1. RuCo2NiSi8 (space group No. 8): PET-OMat-S (machine-learned potential) V/N 13.6 A^3/atom
2. Nb2Se3 (space group No. 11), ε_[100] = -1.2%, uniaxial: GFN1-xTB (tight binding) V/N 18.1 A^3/atom; vs measured: unstrained Nb2Se3 (P21/m): volume 20.02 Å³/atom (diffraction)
3. SrPbTi2O6 (space group No. 123): PET-OMat-S (machine-learned potential) V/N 12.4 A^3/atom
4. Sc4AlInN6 (space group No. 12): PBE V/N 11.3 A^3/atom